CuIn3Sb2Se2 (P-4m2) (on the lattice of CuIn3Sb2Te2) was studied in DFT (r2SCAN), where its mean distance to the nearest neighbour equals 2.740 Å and its mean distance from the Se site to its 4 nearest neighbours equals 2.674 Å. Within DFT (LDA), wurtzite CdTe (P63mc) (+1.6% biaxial strain in the (10-10) plane) is found to have a volume of 33.6 Å³ per atom. Measurements on unstrained CdTe (F-43m) find a volume of 34.01 Å³/atom (diffraction). Within DFT (r2SCAN), monoclinic palladium platinum boride (PdPtB) (P2/m, #10) ((001) in-plane biaxial strain of +1.5%) is found to have a longest distance from B to its first shell of neighbours of 2.182 Å and a strain normal to the (001) plane of -2.170 %. Within DFT-PBEsol, monoclinic Mg₅Y intermetallic (C2/m, #12) is found to have a density of states within about 0.2 eV of the Fermi level of 0.545 states/eV per atom and an energy relative to the Cmmm structure of 29.43 meV/atom. A 2D sheet of tin(IV) sulfide (SnS₂) (under an in-plane biaxial strain of -2.4%) was studied in DFT (r2SCAN), where its computed band gap equals 1.91 eV. tetragonal GaCdCo₂Ir₂Ti₂ (P-4m2, #115) was studied in DFT (r2SCAN) (remark: doubtful: the run may have ended in a false, metastable or unconverged electronic or spin state), where its density equals 11.62 g/cm³, its mean distance to the nearest neighbour equals 2.601 Å, its lattice constant a equals 4.138 Å, its lattice constant c equals 6.507 Å and its mean distance from the Cd site to its 8 nearest neighbours equals 2.698 Å. Within hybrid DFT (HSE06), rhombohedral TaTi₃V₆W₂ intermetallic (R-3m, #166) (R-3m-ordered, unlike-pair fraction 38%) is found to have a density of states within about 0.4 eV of the Fermi level of 1.271 states/eV per atom. Within DFT-PBEsol, tetragonal niobium ruthenium cobalt silicide (Nb₂RuCo₃Si₄) (P-4m2, #115) (15 GPa) is found to have a density of states within about 0.2 eV of the Fermi level of 0.426 states/eV per atom. gupeiite (triiron silicide) was studied in r2SCAN+SOC, where its density of states within about 0.2 eV of the Fermi level equals 0.699 states/eV per atom, its largest spin moment on one atom equals 2.583 μB and its largest orbital moment on one atom, in size equals 0.039 μB. When it is measured, the ordered moment is 1.35 μB (DO3 ordered, for Fe, polarized neutron diffraction). tetragonal TiCoPtAl intermetallic (I-4m2, #119) was studied in SevenNet-0 (machine-learned potential), where its shear modulus (Hill average) equals 46.48 GPa, its Young's modulus (Hill average) equals 128.5 GPa, its elastic constant C11 equals 240.0 GPa, its elastic constant C12 equals 132.5 GPa, its elastic constant C13 equals 167.8 GPa and its elastic constant C33 equals 216.7 GPa. Within PET-MAD-S 1.6 (machine-learned potential), monoclinic Pb₄CdZn₂STe₆ (Cm, #8) is found to have a bulk modulus of 23 GPa. CsCl-type InPd was studied in DFT (r2SCAN), where its elastic constant C44 equals 55.52 GPa, its Poisson's ratio (Hill average) equals 0.382, its longitudinal speed of sound in a polycrystal equals 4.103 km/s, its transverse speed of sound in a polycrystal equals 1.795 km/s and its elastic Debye temperature equals 232.8 K. Within DFT-PBEsol, orthorhombic cesium gold arsenide (Cs₂AuAs) (Cmcm, #63) is found to have a volume of 35.2 Å³ per atom. Within WC, tetragonal WMo₂Ni₂ intermetallic (I4mm, #107) (under uniaxial strain of -2.4% in the [001] direction) is found to have a density of states within about 0.2 eV of the Fermi level of 0.346 states/eV per atom. trigonal zirconium titanium arsenide (Zr₃TiAs₄) (P3m1, #156) (7.5 GPa) was studied in DFT-PBEsol, where its density of states within about 0.2 eV of the Fermi level equals 0.305 states/eV per atom. rhombohedral cadmium hafnium oxide (Cd₂Hf₇O₁₆) (R-3, #148) was studied in SevenNet-0 (machine-learned potential), where its bulk modulus equals 178 GPa.